DFT results

YScCu2Te4 [P2/m]
functional: WC
remark: doubtful: it includes the strain energy of another functional's geometry
formation energy per atom: -0.77 eV/atom

monoclinic MoIrNi [P2_1/m]
functional: vdW-DF-C09
formation energy per atom: -0.25 eV/atom

cubic Cr4CoRh [F-43m]
functional: HSE
formation energy per atom: 0.94 eV/atom

InGa2 [I4/mmm]
functional: r²SCAN
formation energy per atom: 0.12 eV/atom

Ta4Se3S5 [Cm], Cm order with 50% unlike pairs
functional: rVV10
formation energy per atom: -0.97 eV/atom

rhombohedral Ga2Al2BAs5 [R3m]
functional: GGA-PBEsol
formation energy per atom: -0.17 eV/atom

orthorhombic CdAg3 [Cmcm]
functional: PET-OMAD-S (machine-learned potential)
formation energy per atom: -0.05 eV/atom

orthorhombic VMnCoPt [Pmmm]
functional: RPA@PBEsol
remark: doubtful: it includes the strain energy of another functional's geometry
formation energy per atom: -0.32 eV/atom

tetragonal FePt5Zn4 [P4/mmm]
functional: r²SCAN+rVV10
formation energy per atom: -0.56 eV/atom

orthorhombic MoNi3 [Pmmn]
functional: GGA-PBEsol
formation energy per atom: -0.12 eV/atom

monoclinic LuS2 [P2_1/c]
functional: PET-OMat-S (machine-learned potential)
formation energy per atom: -1.66 eV/atom

hexagonal MgTi2B6 [P6/mmm]
functional: HSE
remark: doubtful: it includes the strain energy of another functional's geometry
formation energy per atom: -0.76 eV/atom

Pb2Cd4Se3Te3 [Cm]
functional: HSE
formation energy per atom: -0.50 eV/atom

orthorhombic Zr3Ni2Cu [Cmmm]
functional: SevenNet-l3i5 (machine-learned potential)
formation energy per atom: -0.27 eV/atom

V2Pt3 [I4/mmm]
functional: RPA@r²SCAN
formation energy per atom: -0.59 eV/atom

orthorhombic SnPtO4 [Cmmm]
functional: r²SCAN+D3(BJ)
formation energy per atom: -1.25 eV/atom

YAlC [Cmcm]
functional: r²SCAN+SOC
remark: doubtful: it includes the strain energy of another functional's geometry
formation energy per atom: -0.56 eV/atom

MoReS4 [P-3m1]
functional: r²SCAN+rVV10
remark: doubtful: it includes the strain energy of another functional's geometry
formation energy per atom: -0.72 eV/atom

trigonal KPtO6I [P312]
functional: MACE-MPA-0 (machine-learned potential)
formation energy per atom: -0.90 eV/atom

monoclinic SbSe2 [C2/m], started as C2/m
functional: LDA
remark: doubtful: it includes the strain energy of another functional's geometry
formation energy per atom: -0.19 eV/atom

tetragonal UCuAs2 [P4/nmm]
functional: SevenNet-0 (machine-learned potential)
formation energy per atom: -0.52 eV/atom

tetragonal LaNiRuSn2 [P4/nmm]
functional: PET-OMat-S (machine-learned potential)
formation energy per atom: -0.49 eV/atom

TiCu7 [Fm-3m]
functional: PET-OMat-S (machine-learned potential)
formation energy per atom: 0.08 eV/atom

tetragonal Ru4Ir5 [I4/mmm]
functional: LDA
remark: doubtful: it includes the strain energy of another functional's geometry
formation energy per atom: -0.02 eV/atom

TiMoCo3Pt3 [P-4m2]
functional: GGA-PBEsol
formation energy per atom: -0.33 eV/atom

rhombohedral Mg2BO3F [R-3c]
functional: GGA-PBEsol
formation energy per atom: -2.82 eV/atom

orthorhombic ScSi2 [Cmcm]
functional: RPA@r²SCAN
formation energy per atom: -0.45 eV/atom

orthorhombic Pt3Al [Pmmn]
functional: GGA-PBEsol
formation energy per atom: -0.58 eV/atom
expt.: Pt3Al (P4/mbm): formation enthalpy -280 kJ/mol (quoted from the de Boer 1988 and Pretorius 1991 compilations)

tetragonal SbPTe [P4/nmm]
functional: r²SCAN+D3(BJ)
formation energy per atom: 0.31 eV/atom

laitakarite (Bi4Se3)
functional: r²SCAN
formation energy per atom: -0.30 eV/atom

monoclinic C20H28Cl2O4 [P2_1/c]
functional: HSE06+D3(BJ)
formation energy per atom: -0.26 eV/atom

tetragonal Ca2HfTiO6 [P4/mcc]
functional: r²SCAN
formation energy per atom: -3.56 eV/atom